DFT results

Q: What does DD-RSH-CAM give for Bi incorporated on the Se sublattice (Bi_Se) in MgCd3Se2Te2 (Amm2, No. 38) (site fraction 1/8) (remark: doubtful)?
A: The computed widest gap near the Fermi level is 0.650 eV and the computed gap between filled and empty levels is 0.650 eV.

Q: What does r²SCAN give for a neutral In monovacancy (V_In) (site 1 of 3) in In3Ga4AlAs8 (Cm, No. 8) (simulation box of 32 atoms)?
A: The computed widest gap near the Fermi level is 0.416 eV and the computed gap between filled and empty levels is 0.000 eV.

Q: What does HSE give for a neutral Mg self-interstitial (Mg_i) in MgCdIn4O8 (R3m, No. 160) (simulation box of 28 atoms)?
A: The computed widest gap near the Fermi level is 1.905 eV and the computed gap between filled and empty levels is 0.000 eV.

Task: estimate the HSE result for a neutral As monovacancy (V_As) (site 1 of 5) in InGa6P2As5 (Imm2, No. 44) (simulation box of 28 atoms).
Answer: computed widest gap near the Fermi level 0.607 eV and computed gap between filled and empty levels 0.000 eV

Task: estimate the AM05 result for As substituting for N (next to 2 Sc and 4 Y) in Y3Sc2InN6 (P2/m) (1 in 12).
Answer: computed widest gap near the Fermi level 0.472 eV and computed gap between filled and empty levels 0.472 eV

Q: What does r2SCAN+rVV10 give for Mn incorporated on the Hg sublattice (Mn_Hg) in montroydite (mercury(II) oxide) (Pnma, No. 62) (site fraction 1/16) (remark: doubtful: the moment doesn't fit the electron count, so bands are partly filled on this k-mesh)?
A: The computed widest gap near the Fermi level is 0.936 eV and the computed gap between filled and empty levels is 0.000 eV.
As measured, undoped HgO (Pnma) has a band gap of 2.19 eV (photoconductivity).

Q: What does HISS give for Cl incorporated on the O sublattice (Cl_O) in copper bismuthate (P4/ncc, No. 130) (site fraction 1/16) (remark: not the ground state; doubtful)?
A: The computed widest gap near the Fermi level is 1.262 eV.
In the lab, undoped Bi2CuO4 (P4/ncc) shows a band gap of 1.75 eV.

Q: What does r²SCAN give for Na incorporated on the Al sublattice (Na_Al) in magnesium aluminum oxide (Cmcm, No. 63) (8.33% Na substitution)?
A: The computed widest gap near the Fermi level is 5.719 eV and the computed gap between filled and empty levels is 0.020 eV.

Task: estimate the B3LYP result for Ta6NbVC4 (P3m1, No. 156).
Answer: computed widest gap near the Fermi level 0.463 eV and computed gap between filled and empty levels 0.463 eV

Q: What does HISS give for a neutral N vacancy in HgZnC4N4S4 (P1) (28-atom cell) (remark: doubtful)?
A: The computed widest gap near the Fermi level is 1.766 eV.

Task: estimate the HSE result for LiMgCl2Br (P2_1/m, No. 11).
Answer: computed widest gap near the Fermi level 6.190 eV and computed gap between filled and empty levels 6.190 eV

Task: estimate the HSE result for W incorporated on the In sublattice (W_In) in IGZO (R3m, No. 160) (site fraction 1/4) (remark: doubtful: the moment doesn't fit the electron count, so bands are partly filled on this k-mesh).
Answer: computed widest gap near the Fermi level 2.536 eV, computed gap between filled and empty levels 0.000 eV, net spin moment of the cell 2.771 μB and largest spin moment on one atom 2.222 μB
In the lab, undoped InGaZnO4 (phase not stated) shows a band gap of 3.4 eV.

Task: estimate the HSE result for a neutral Se vacancy in K2PbSSe (P-1) (30-atom cell).
Answer: computed widest gap near the Fermi level 1.238 eV and computed gap between filled and empty levels 0.640 eV

Q: What does HSE give for Cd4SSe2Te (I-42m, No. 121)?
A: The computed widest gap near the Fermi level is 1.518 eV and the computed gap between filled and empty levels is 1.518 eV.

Q: What does r2SCAN+D3(BJ)-ATM give for Au incorporated on the Ta sublattice (Au_Ta) in tantala (Cmmm, No. 65) (site fraction 1/8)?
A: The computed widest gap near the Fermi level is 1.028 eV and the computed gap between filled and empty levels is 1.028 eV.
When undoped Ta2O5 (Amm2) is measured, the band gap is 4.0 eV (powder, diffuse reflectance).

Q: What does DSH give for C incorporated on the N sublattice (C_N) (site 1 of 4) in GeSiN2O (Pc, No. 7) (site fraction 1/16)?
A: The computed widest gap near the Fermi level is 3.878 eV, the computed gap between filled and empty levels is 3.878 eV, the net spin moment of the cell is 1 μB and the largest spin moment on one atom is 0.492 μB.

Q: What does HSE give for Sn substituting for Ta (site 2 of 2) in LaLuTa2O8 (P2) (1 in 4)?
A: The computed widest gap near the Fermi level is 4.514 eV, the computed gap between filled and empty levels is 0.339 eV, the net spin moment of the cell is 1 μB and the largest spin moment on one atom is 0.359 μB.

Q: What does HSE give for a neutral Hf monovacancy (V_Hf) in hafnium disulphide (Fd-3m, No. 227) (simulation box of 24 atoms) (remark: doubtful: the cell, or its vacuum, may be too small for this result)?
A: The computed widest gap near the Fermi level is 1.842 eV and the computed gap between filled and empty levels is 1.842 eV.
When undoped HfS2 (P-3m1) is measured, the band gap is 1.96 eV (indirect).

Q: What does HSE give for W incorporated on the vanadium sublattice (W_V) in zircon-type yttrium orthovanadate (site fraction 1/6)?
A: The computed widest gap near the Fermi level is 4.261 eV and the computed gap between filled and empty levels is 0.000 eV.
Measurements on undoped YVO4 (I41/amd) find a band gap of 3.8 eV.

Q: What does vdW-DF2 give for H incorporated on the O sublattice (H_O) in anatase (titania) (site fraction 1/20)?
A: The computed widest gap near the Fermi level is 2.291 eV and the computed gap between filled and empty levels is 0.000 eV.
When undoped TiO2 (anatase, I41/amd) is measured, the band gap is 3.2 eV.

Task: estimate the HISS result for a neutral Al monovacancy (V_Al) (site 1 of 2) in Al3B2As5 (I-4m2, No. 119) (simulation box of 50 atoms) (remark: doubtful).
Answer: computed widest gap near the Fermi level 0.403 eV

Q: What does GGA-PBEsol give for a neutral Ag monovacancy (V_Ag) in Rb2ThAg2Se4 (C2/m, No. 12) (simulation box of 27 atoms)?
A: The computed widest gap near the Fermi level is 1.337 eV and the computed gap between filled and empty levels is 0.000 eV.

Q: What does r²SCAN give for N substituting for S in KGdS2 (R-3m) (7.14% N)?
A: The computed widest gap near the Fermi level is 2.382 eV and the computed gap between filled and empty levels is 0.000 eV.
In experiments on KGdS2 (R-3m), the band gap is 3.76 eV (doped, band edge in photoluminescence excitation).

Q: What does r2SCANh give for ZnInAsSe (R3m, No. 160)?
A: The computed widest gap near the Fermi level is 1.087 eV and the computed gap between filled and empty levels is 1.087 eV.

Task: estimate the r2SCANh result for Ca3Mn2O7 (Cmc2_1, No. 36) (remark: not the ground state).
Answer: computed widest gap near the Fermi level 1.763 eV, computed gap between filled and empty levels 1.763 eV and largest spin moment on one atom 2.659 μB
Experimentally, it has a band gap of 1.29 eV (polycrystal, 295 K, diffuse reflectance).

Q: What does HSE give for Ca incorporated on the Mg sublattice (Ca_Mg) (site 1 of 2) in Mg2MoInO6 (R3, No. 146) (site fraction 1/8)?
A: The computed widest gap near the Fermi level is 1.927 eV, the computed gap between filled and empty levels is 1.383 eV, the net spin moment of the cell is 4 μB and the largest spin moment on one atom is 0.846 μB.

Task: estimate the DD-PBE0 result for Zn substituting for Zr in monoclinic ZrO2 (P21/c) (1 in 8).
Answer: computed widest gap near the Fermi level 3.270 eV, computed gap between filled and empty levels 2.023 eV, net spin moment of the cell 2 μB and largest spin moment on one atom 0.776 μB
Experiment gives undoped ZrO2 (P21/c) a band gap of 5.5 eV.

Task: estimate the HSE result for Si incorporated on the Ge sublattice (Si_Ge) in ZnGePAs (I2_12_12_1, No. 24) (site fraction 1/8).
Answer: computed widest gap near the Fermi level 1.691 eV and computed gap between filled and empty levels 1.691 eV

Q: What does HSE give for Al7P5As2 (R3m, No. 160)?
A: The computed widest gap near the Fermi level is 1.905 eV and the computed gap between filled and empty levels is 1.905 eV.

Q: What does HSE06+D3(BJ) give for Sb2SnSe5 (P1, No. 1)?
A: The computed widest gap near the Fermi level is 2.119 eV and the computed gap between filled and empty levels is 2.119 eV.

Q: What does DFT-LDA give for a substitutional Se atom (Se_C) in rhombohedral graphite (carbon) (site fraction 1/50)?
A: The computed widest gap near the Fermi level is 0.375 eV and the computed gap between filled and empty levels is 0.375 eV.
As measured, undoped C (phase not stated) has a band gap of 5.3 eV.

Task: estimate the HSE result for In incorporated on the Ga sublattice (In_Ga) (site 1 of 4) in Ga2AlAsSb2 (Pm, No. 6) (site fraction 1/8).
Answer: computed widest gap near the Fermi level 0.525 eV and computed gap between filled and empty levels 0.525 eV